| Crystal | Symmetry | Theory | Volume per atom [A^3/atom] | experiment |
|---|---|---|---|---|
| Te2O5 (ditellurium pentoxide) | P2_1/c, no. 14 | DFT-HSE06 | 14.6 | Te2O5 (P21): volume = 13.85 Å³/atom (diffraction) |
| Li2Pt | P6/mmm, no. 191 | DFT-r2SCAN | 13.3 | volume = 13.52 Å³/atom (diffraction) |